Simulation summary

PBEsol gives Na2Br3 (No. 167) a theoretical density of 3.410 g/cc, a mean nearest-neighbour distance of 2.929 angstrom, a unit cell dimension a of 7.934 angstrom, a unit-cell parameter c of 15.31 angstrom and an average nearest-neighbor distance at the 4-coordinate Br site of 2.936 angstrom. optB86b-vdW gives Mg3Sb2 (magnesium antimonide) (No. 164) a mean atomic volume of 26.2 Å³ per atom. In the lab, it shows a volume of 26.18 Å³/atom (diffraction). PBE gives wurtzite indium phosphide (No. 186) (at 1 GPa) a volumetric strain of -1.598 %. PBEsol predicts that ordered Sn0.375Ge0.0625Si0.5625 (No. 160) has a ΔH_f of 0.17 eV/atom. Tersoff (force field) gives ordered Ge0.75Si0.25 (No. 115) (+4.5% shear strain between [100] and [001]) (remark: without LO-TO splitting) a highest-frequency Γ mode without LO–TO splitting of 440 cm⁻¹. LDA gives rocksalt cadmium telluride a mean atomic volume of 26.3 Å³ per atom. In the lab, CdTe (F-43m) shows a volume of 34.01 Å³/atom (diffraction). PW91+SOC predicts that cubic Laves phase SrPd2 has a D(E) averaged from about 0.2 eV below to about 0.2 eV above E_F of 0.451 states/eV per atom. PBEsol gives Hf4AlN3 (P63/mmc) a mean atomic volume of 13.3 Å³ per atom. PBE gives MoRh (P-6m2) a D(E) averaged from about 0.2 eV below to about 0.2 eV above E_F of 0.966 states/eV per atom and a Fermi velocity averaged over the Fermi surface of 4.766 10⁵ m/s. MS2 gives SnSiGe2O8 (P-1) (+1% biaxial strain in the (001) plane) an electron effective mass of 0.25 m_e. WC gives Na2NiCoAs2 (P-4m2) a D(E) averaged from about 0.2 eV below to about 0.2 eV above E_F of 0.653 states/eV per atom, a degree of spin polarisation around E_F of -0.91 % and a largest local magnetic moment (spin contribution) of 1.179 μ_B. PBEsol gives PbSrFeBiO6 (No. 216) (at 3 GPa) (remark: not the ground state; doubtful) a D(E) averaged from about 0.2 eV below to about 0.2 eV above E_F of 0.256 states/eV per atom and a degree of spin polarisation around E_F of -82.26 %. PBE gives Pb2AlNbO6 (No. 123) a directionally averaged hole effective mass (harmonic mean) of 0.482 m_e. MS2 gives a two-dimensional crystal of GaTe (gallium telluride) (remark: without LO-TO splitting) a highest-frequency Γ mode without LO–TO splitting of 291 cm⁻¹. LDA predicts that rhombohedral antimony (-1% biaxial strain in the (0001) plane) (remark: doubtful) has a D(E) averaged from about 0.2 eV below to about 0.2 eV above E_F of 0.095 states/eV per atom. PBE predicts that Ba3BPO3 (No. 194) has a mean atomic volume of 23.4 Å³ per atom. When Ba3BPO3 (P63/mmc) is measured, the volume is 22.13 Å³/atom (diffraction). PBEsol gives TiTa (No. 65) (-1.6% uniaxial strain along [100]) a N(E_F) of 1.683 states/eV per atom, a Fermi velocity averaged over the Fermi surface of 3.760 10⁵ m/s, a ΔE vs. the undeformed cell of 1.047 meV per atom and a tension-positive uniaxial stress of -1.411 GPa. r2SCAN gives a two-dimensional crystal of HfMoS4 an E_vac − E_F of 6.33 eV. PBE predicts that Rb4CuPBr3 (No. 187) (at 1 GPa) has a unit cell dimension a of 9.827 angstrom, a unit-cell parameter c of 4.234 angstrom, a theoretical density of 3.170 g/cc, a mean nearest-neighbour distance of 3.074 angstrom, a shortest Cu–neighbor distance in the first coordination shell of 2.117 angstrom and a maximum first-shell Cu–neighbour separation r_max of 2.117 angstrom. PW91 gives Co3NiSi8 (No. 65) a ΔH_f of -0.41 eV/atom. SevenNet-l3i5+D3(BJ) (machine-learned potential) gives Ba2PbTiO6 (No. 225) an aggregate compressional wave velocity V_P of 5.872 km/s, a polycrystalline transverse sound velocity of 3.326 km/s and an elastic-constant Debye temperature T_D of 452.0 K. PBE+D3(BJ) gives Se3Cl2 (No. 14) (+2.4% uniaxial strain along [100], other dimensions held) (remark: doubtful) an electron effective mass of 1.01 m_e. PET-OMat-S (machine-learned potential) gives calcite-type vanadium borate (No. 167) (-1.2% biaxial strain in the (0001) plane) a ΔE vs. the undeformed cell of 2.946 meV per atom and an average in-plane stress (σ_xx + σ_yy)/2 (tensile > 0) of -4.257 GPa. PBE gives VCo4Ge2 (No. 136) a unit cell dimension a of 6.836 angstrom and a unit-cell parameter c of 3.839 angstrom. HSE06@PBE predicts that CaPbF4 (No. 166) (-2% biaxial strain in the (0001) plane) has a computed band-gap energy of 5.76 eV. r²SCAN+D3(BJ) gives SnPtSe4 (P2/m) a computed band-gap energy of 0.51 eV. rSCAN gives zeta′-Ag2Ga (at 3 GPa) a computed band-gap energy of 0.00 eV. PBEsol predicts that HfMoO5 (No. 6) (remark: doubtful: it includes the strain energy of another functional's geometry) has a ΔH_f of -2.50 eV/atom. r²SCAN0 gives CdZnGeO4 (No. 74) (+1.5% biaxial strain in the (010) plane, other dimensions held) a computed band-gap energy of 3.47 eV. PET-MAD-S 1.6 (machine-learned potential) gives ordered Si0.5Ge0.25Sn0.25 (No. 160) (+0.8% uniaxial strain along [1-100]) a lowest optical-branch frequency at the BZ center (negative for an imaginary mode) of 63.28 cm⁻¹. PBEsol gives PbSnSSe (R3m) a mean atomic volume of 26.0 Å³ per atom. PBE predicts that TiO2 (titanium dioxide) (No. 225) (on the lattice of ZrO2) has a lowest optical-branch frequency at the BZ center (negative for an imaginary mode) of -263.6 cm⁻¹, a mean electronic dielectric constant ε_∞ of 11.21, a long-wavelength index of refraction (isotropic average) of 3.349 and a birefringence Δn (n_e − n_o) of 0.000. When unstrained TiO2 (anatase, I41/amd) is measured, the refractive index is 2.55 (in air). When unstrained TiO2 (rutile, P42/mnm) is measured, the electronic permittivity is 7 and the size of the birefringence is 0.287 (visible).